Simulation summary

Ca3PdAg2 (Cmmm) / r²SCAN / volume per atom 23.8 Å³/atom
triclinic C₁₆H₁₁Cl₃O₅ (P1̄) / r²SCAN+rVV10 / volume per atom 10.7 Å³/atom
Y3Ru2Ge3 (Cmcm) / r²SCAN / volume per atom 20.1 Å³/atom
orthorhombic Ti₁₁PdP₈ (Pbam) / r²SCAN / volume per atom 15.1 Å³/atom
LiCo(CO3)2·4H2O (Cc) / r²SCAN+U+rVV10 / volume per atom 9.9 Å³/atom
rhombohedral Mg₄MnTa₃N₈ (R3̄m) / r²SCAN / volume per atom 10.4 Å³/atom
tetragonal EuAg₂InS₄ (I4̄2m) / r²SCAN / volume per atom 22.5 Å³/atom
trigonal Ti₃VIr₂ (P3̄m1) / r²SCAN / volume per atom 14.8 Å³/atom
Zn2(O2)F4 (C2/m) / r²SCAN+rVV10 / volume per atom 12.7 Å³/atom
SrCa2BN3 (P4/mmm) / r²SCAN / volume per atom 15.8 Å³/atom
triclinic MoSe₄Cl (P1̄) / r²SCAN+rVV10 / volume per atom 24.2 Å³/atom
triclinic Ge₁₂Si₁₇P₃ (P1) / r²SCAN / volume per atom 20.9 Å³/atom
Tl2MnF5 (P4/mmm) / r²SCAN+U / volume per atom 18.7 Å³/atom
Ba2CdZnO2Te2 (P3m1) / r²SCAN+rVV10 / volume per atom 26.6 Å³/atom
triclinic AlSO₂Cl₃ (P1̄) / r²SCAN+rVV10 / volume per atom 21.8 Å³/atom; vs experimental value: volume = 22.58 Å³/atom (168 K, diffraction)
ScPtAlSi (C2/m) / r²SCAN / volume per atom 16.4 Å³/atom